When a neutral missing Se atom (V(Se)) in OSeZr (P4/nmm) (calculated in a cell of 24 atoms) is calculated with DFT (r2SCAN), the average outward breathing displacement of the defect's nearest neighbours is -0.036 Å and the largest displacement of a host atom is 0.115 Å.

We ran WC on the (010) surface of Hf2TiCN2 (Imm2) (9.0 Å film) and found that its N(E) within ~0.2 eV of EF is 0.263 states/eV per atom.

We ran PW91 on a (001)-oriented slab of LaSe (thickness ≈ 9 Å, Lu substituted for the outermost La) and found that its N(E) within ~0.2 eV of EF is 0.450 states/eV per atom.

When a (101) slab of Br₂Cs₂I₄Sn (I4/mmm) (13.6 Å thick film) is calculated with HSE06@PBE, the theoretical bandgap energy is 1.40 eV. As measured, Br2Cs2I4Sn (alloy, Fm-3m) has a band gap of 1.4 eV (film, from diffuse reflectance spectra).

When an O-on-N substitution (O(N)) (next to 6 Hf) in Hf₃N₄Nb (Pm-3m) (1 of 16 replaced) is calculated with DFT (PBE) (remark: doubtful: it includes the strain energy of another functional's geometry), the energy of substitution is -0.85 eV.

We ran rev-vdW-DF2 on 1T-CrTe₂ (P-3m1) and found that its N(E) within ~0.2 eV of EF is 0.508 states/eV per atom, its mean Fermi velocity ⟨vF⟩ is 5.193 10⁵ m/s, its DOS spin polarization near EF is 48.55 % and its largest on-site spin moment is 2.663 μB.

When a nanosheet of 1T-HfSe₂ (1L nanosheet) is calculated with rev-vdW-DF2, the effective mass of electrons is 0.30 m_0.

When Sb substituting for Si in HfSiC2 (P63mc) (under +0.8% of biaxial strain in the (0001) plane (on the ordered crystal's own axes), 1 in 8) is calculated with DFT (r2SCAN), the theoretical largest energy gap near the Fermi level is 0.630 eV and the theoretical electronic gap between occupied and empty levels is 0.000 eV.

We ran DFT (PBEsol) on Ni₂RuSi₆ (Immm) and found that its unit-cell parameter a is 3.808 Å, its cell parameter along the b axis is 5.527 Å and its lattice constant c is 11.58 Å.

When a (010) slab of AgAlCu (Imm2) (6.3 Å thick film) is calculated with DFT (PBE), the electron work function is 3.82 eV.

We ran MACE-MPA-0 (machine-learned potential) on Fe₆GeSi₅Zr (P-6m2) (remark: not the ground state) and found that its transverse wave speed cT in a polycrystalline solid is 3.949 km/s and its Debye characteristic temperature from elastic data is 561.2 K.

We ran DFT (PBE) on the (100) surface of HfWO4 (I-4m2) (4.0 Å film) and found that its specific surface energy is 0.79 J m⁻².

We ran DFT (LDA) on a neutral missing Ga atom (V(Ga)) (next to 1 Ga and 3 Se) in a sheet of ordered GaSe₀.₅S₀.₅ (calculated in a cell of 36 atoms) (remark: doubtful: the moment doesn't fit the electron count, so bands are partly filled on this k-mesh) and found that its net spin magnetic moment per cell is 0.888 μB and its largest on-site spin moment is 0.276 μB.

We ran DFT (PBEsol) on a (010) slab of NbO₅Ta (Cm) (5.8 Å thick film) and found that its CBM depth below vacuum is 3.74 eV.

We ran PET-OMat-S (machine-learned potential) on NbSi₈TaTi₆ (Fmmm) and found that its mean atomic volume is 15.1 Å³ per atom.

When a Cu-on-Ag substitution (Cu(Ag)) in AgAl₃ (Cmmm) (1 of 8 replaced) is calculated with DFT (r2SCAN), the unit-cell parameter a is 5.618 Å, the cell parameter along the b axis is 8.069 Å, the lattice constant c is 2.839 Å, the mean distance between the dopant and its 12 nearest neighbours is 2.784 Å and the lattice volume change on a per-atom basis is -1.273 %.

We ran DFT (PBEsol) on ordered In₀.₄Al₀.₆As (C2) and found that its effective mass of electrons is 0.07 m_0.

We ran DFT (PBEsol) on AlAs₆Ga₃In₂ (Cm) and found that its average distance d_avg from Ga to the 4 nearest atoms is 2.472 Å.

We ran DFT (PBEsol) on Al₄AsIn₄P₄Sb₃ (Cm) and found that its heat of formation is -0.19 eV per atom.

When a Ge-on-Sb substitution (Ge(Sb)) in ordered AlAs₀.₅Sb₀.₅ (R3m) (1 of 7 replaced) is calculated with DFT (PBEsol), the energy of substitution is 0.63 eV.

We ran CHGNet 0.3.0 (machine-learned potential) on CdHgSTe (P3m1) and found that its mean atomic volume is 31.3 Å³ per atom.

We ran DFT (PBEsol) on a (100) slab of As₂Nb (C2/m) (8.1 Å thick film) and found that its electron work function is 4.62 eV.

When a nanosheet of α-SeSn (number of layers: 3) is calculated with optB86b-vdW, the ionisation energy is 4.48 eV. Measurements on SeSn (orthorhombic (GeS-type, Pnma)) find an ionisation energy of 4.92 eV ((100) face, XPS secondary cut-off).

We ran DFT (PBEsol) on a Na-on-Hf substitution (Na(Hf)) in HfN₃Zr₂ (P-3m1) (11.1% Na doping) and found that its unit-cell parameter a is 3.209 Å, its lattice constant c is 7.858 Å, its mean distance between the dopant and its 6 nearest neighbours is 2.330 Å and its lattice volume change on a per-atom basis is 0.103 %.

We ran RPBE on a (10-10)-oriented slab of CuSn (thickness: approx. 11 Å) and found that its electron work function is 4.09 eV.

We ran DFT (PBEsol) on a neutral missing P atom (V(P)) (site 1 of 5) in B₄GaP₅ (Cm) (calculated in a cell of 30 atoms) and found that its average outward breathing displacement of the defect's nearest neighbours is 0.257 Å and its largest displacement of a host atom is 0.325 Å.

When Al₃AsGa₂Sb₄ (Cm) is calculated with SCAN, the theoretical electronic gap between occupied and empty levels is 0.000 eV.

We ran DFT (PBEsol) on a (11-20) slab of Cd₂MgO₄Zn (P3m1) (6.8 Å thick film) and found that its specific surface energy is 0.85 J m⁻².

We ran PBE0@PBE on a nanosheet of MoSeTe (remark: doubtful) and found that its CBM depth below vacuum is 3.45 eV.

When SrCa4La3 (Im-3m) is calculated with DFT (PBE), the N(E) within ~0.4 eV of EF is 1.425 states/eV per atom, the G_VRH is 14.14 GPa, the aggregate Young's modulus Y (VRH) is 35.45 GPa and the mixing energy relative to SrCa and CaLa in the Pm-3m structure is 12.98 meV per atom.

We ran DFT (PBEsol) on ordered AlP₀.₅Sb₀.₅ (Cm) and found that its G_VRH is 35.16 GPa and its aggregate Young's modulus Y (VRH) is 89.48 GPa.

When AuCsO (I4/mmm) is calculated with SevenNet-l3i5 (machine-learned potential), the elastic modulus C44 is 5.27 GPa, the Voigt-Reuss-Hill Poisson ratio ν_VRH is 0.342, the polycrystalline longitudinal sound velocity is 2.245 km/s, the transverse wave speed cT in a polycrystalline solid is 1.101 km/s and the Debye characteristic temperature from elastic data is 120.6 K.